[PBE0] olivine-type beryllium aluminate: high-frequency dielectric constant = 2.96
[r²SCANh] Na2Te [Fm-3m]: calculated direct gap Eg^dir = 3.13 eV
[HSE06, corrected for spin-orbit coupling] Y5Sn3 [P63/mcm, hexagonal]: formation enthalpy = -0.88 eV/atom [lab value: formation enthalpy = -582.4 kJ/mol (calorimetry)]
[HSEsol] nickel oxide [Fm-3m, cubic]: θ_Debye = 645 K [lab value: Debye temperature = 579 K (298 K, from elastic constants, sound velocities)]
[HSE06] Tl6SI4 [P4/mnc, tetragonal]: calculated direct gap Eg^dir = 2.34 eV [lab value: band gap = 2.04 eV (direct)]
[PBEsol] gamma'-molybdenum monocarbide: stiffness matrix element C33 = 500 GPa, stiffness matrix element C44 = 192 GPa, stiffness matrix element C66 = 180 GPa
[r²SCAN+rVV10] chromium monoboride [Cmcm, orthorhombic]: m_spin(Cr) = 0.56 μ_B
[PBE] diopside (CaMgSi2O6) [C2/c]: lattice parameter a = 9.888 angstrom, b-axis length = 9.025 angstrom, lattice parameter c = 5.329 angstrom, lattice parameter β = 106.43 deg [lab value: a = 9.747, b = 8.932, c = 5.249 Å (powder XRD, on the paper's own axes)]